DFT results

SevenNet-l3i5 (machine-learned potential) run on Cs₆Cu₂OS (P3̄m1, no. 164) finished: bulk modulus K = 4 GPa
HSE06+D3(BJ)-ATM run on ordered Mg₀.₄Zn₀.₆Te (R3m, no. 160), (010) facet, slab thickness = 4.4 Å finished: CBM depth below vacuum = 2.67 eV
PBE+D2 run on inverse Heusler AlCoMn₂ (remark: doubtful) finished: largest local magnetic moment (spin contribution) = 2.400 Bohr magnetons
PBE run on Co₃Ni₂Si₁₀ (C2/m, no. 12) finished: lattice parameter a = 12.60 Å, unit cell dimension b = 3.802 Å, c lattice constant = 9.324 Å, cell angle beta (conventional cell) = 119.5 deg
SevenNet-0 (machine-learned potential) run on Al₅Cu₃ (Pmm2, no. 25), Al_Cu⁰ center (site 1 of 2), supercell of 32 atoms, under copper-rich conditions finished: E_form = 0.89 eV
PBEsol run on CdSb₂Sn (R3m, no. 160), In_Cd center, substituted fraction x = 1/7 finished: substitutional energy = -0.18 eV
AM05 run on Al₂CuNiPt (P3m1, no. 156), V_Cu⁰ center, supercell of 30 atoms finished: average DOS within approximately ±0.4 eV of the Fermi level = 0.462 states/eV per atom
r2SCAN run on Al₂CoNi (P2₁, no. 4), (001) facet, slab thickness = 4.6 Å finished: E_vac − EF = 4.23 eV
PBEsol run on CaHfO₆PbZr (R3m, no. 160) finished: hole conductivity effective mass (directional harmonic mean) = 1.563 m0
PBE run on HfZr3 (P-6m2), (11-20) surface, 7.9 Å film finished: E_vac − EF = 3.18 eV
HSE06 run on ordered AlSe₀.₇₅S₀.₂₅ (P3m1, no. 156), Sn_Al center (site 2 of 4), substituted fraction x = 1/16 (remark: doubtful) finished: cell spin magnetic moment = 0.500 Bohr magnetons, largest local magnetic moment (spin contribution) = 0.040 Bohr magnetons
SCAN run on cubic Cs₂I₆Zr, (111) facet, slab thickness = 13.3 Å finished: ionization potential (IP) = 5.84 eV
PBE+D3(BJ) run on 2H-S₂Ta, nanosheet, 3-layer finished: E_vac − EF = 5.96 eV [experiment: S2Ta (P63/mmc): work function 5.6 eV]
r2SCAN run on CsCl-type HgLi (Pm3̄m, no. 221) finished: V/N = 17.8 Å^3/atom [experiment: volume 17.76 Å³/atom (diffraction)]
PBE run on AlLaO₃ (Imma, no. 74), Hᵢ⁰ center, supercell of 40 atoms finished: calculated largest gap near EF = 3.692 eV, calculated energy gap between occupied and unoccupied states = 0.000 eV [experiment: undoped AlLaO3 (amorphous): band gap 5.6 eV]
LDA run on ZrOs2 (P63/mmc), (10-10) surface, 4.5 Å film finished: average DOS within approximately ±0.2 eV of the Fermi level = 1.289 states/eV per atom
LDA run on BrKO₃ (R3m, no. 160), (112̄0) facet, slab thickness = 17.8 Å finished: CBM depth below vacuum = 2.79 eV
PET-MAD-S 1.6 (machine-learned potential) run on ordered Sn₀.₅Si₁.₅GeC (Pmm2, no. 25), As_Ge center (2-fold site), ε_biaxial = +3%, strain plane (001) in the ordered-cell basis, doping level 1/8 finished: substitutional energy = -0.25 eV
r2SCAN run on MgO₂Sr (Pnma, no. 62), (001) facet, slab thickness = 5.7 Å (remark: doubtful: it includes the strain energy of another functional's geometry) finished: surface energy per unit area = 1.09 J/m²
PBEsol run on TiW₃ (Cmmm, no. 65), (010) facet, slab thickness = 4.5 Å finished: E_vac − EF = 4.69 eV
HSE06 run on LiGaS2 (C2) finished: calculated energy gap = 2.47 eV [experiment: LiGaS2 (Pna21): band gap 4.15 eV]
r2SCAN run on CaMg₂N₂ (P3̄m1, no. 164) finished: V/N = 13.1 Å^3/atom
LDA run on MoS₄Ta (P3̄m1, no. 164), S_Mo⁰ center, supercell of 36 atoms (remark: doubtful) finished: average DOS within approximately ±0.4 eV of the Fermi level = 0.432 states/eV per atom
PET-OMAD-S (machine-learned potential) run on PdSSe (P2₁3, no. 198) finished: E_form = -0.29 eV per atom